Q: What does GGA-PBEsol give for MnCoNi$_{14}$ intermetallic [Amm2, orthorhombic]?
A: The near-Fermi-level density of states (DOS, window half-width ≈ 0.4 eV) is 1.458 states/eV per atom, the spin polarization near E$_{F}$ is -50.23 % and the maximum local spin moment is 2.937 μB.

Q: What does SCAN give for TaAg intermetallic [Pm$\bar{3}$m, cubic]?
A: The optical reflectance for 589 nm light is 53.58 %, the real refractive index (589 nm) is 2.646, the k at 589 nm is 3.083, the real refractive index (193 nm) is 2.398 and the k at 193 nm is 2.241.

When unstrained K2TaCl6 (Fm-3m) is measured, the volume is 27.72 Å³/atom (293 K, diffraction).
Q: What does r²SCAN give for K$_{2}$TaCl$_{6}$ (potassium tantalum chloride) [Fm$\bar{3}$m, cubic] (biaxially strained by -1% in the (110) plane)?
A: The cell volume per atom is 26.4 A^3/atom.

Q: What does HSE give for TaPd9Ga2 [P4/mmm]?
A: The calculated bandgap energy is 0.00 eV.